DFT results

Cu<sub>2</sub>HgZrSe<sub>2</sub>Te<sub>2</sub> (#42), +1% isotropic strain within the (100) plane by r2SCAN+D3(BJ) -> calculated bandgap 0.48 eV
Cr<sub>2</sub>AlC (#12) by r2SCAN -> calculated bandgap 0.00 eV; vs observed: Cr2AlC (MAX phase, P63/mmc): band gap 0 eV (a metal, no gap)
CsAuS<sub>2</sub> (#127) by PBEsol+D3(BJ) -> calculated bandgap 0.86 eV
α-Si<sub>3</sub>N<sub>4</sub> (#159), strained +4.5% in shear between [0001] and [11-20] by HSE06 -> calculated bandgap 6.02 eV; vs observed: unstrained Si3N4 (P31c): optical gap 5.6 eV (powder, diffuse reflectance edge)
W<sub>3</sub>MoS<sub>5</sub>Se<sub>3</sub> (#156) by HSE06+D3(BJ) -> calculated bandgap 0.94 eV
GeO (#29) by HSE06 -> calculated bandgap 2.71 eV
KAg<sub>2</sub>SbSe<sub>4</sub> (#121), +1% isotropic strain within the (100) plane by r2SCAN -> calculated bandgap 0.42 eV
TiNb<sub>3</sub>S<sub>8</sub> (#160) by PBEsol+SOC -> calculated bandgap 0.00 eV
MgGeP2 (I-42d) by r2SCAN -> calculated bandgap 1.74 eV; vs observed: MgGeP2 (sphalerite, F-43m): band gap 2.0 eV
GaAlS<sub>2</sub>Se (#8) by PBEsol -> calculated bandgap 1.78 eV
RbLiPtF<sub>6</sub> (#149) by rev-vdW-DF2 -> calculated bandgap 2.85 eV
Ti<sub>2</sub>ZnN MAX phase, +2.4% [1-100] uniaxial strain by r2SCAN -> calculated bandgap 0.00 eV
ScZrAu<sub>6</sub> (#123) by r2SCAN -> calculated bandgap 0.00 eV
cubic perovskite CaFeO<sub>3</sub>, using the SrFeO<sub>3</sub> cell parameters by WC -> calculated bandgap 0.00 eV
TiOsTl<sub>2</sub> (#216) by PBEsol+SOC -> calculated bandgap 0.00 eV
NaSr2InBr6 (R3) by HISS -> calculated bandgap 4.44 eV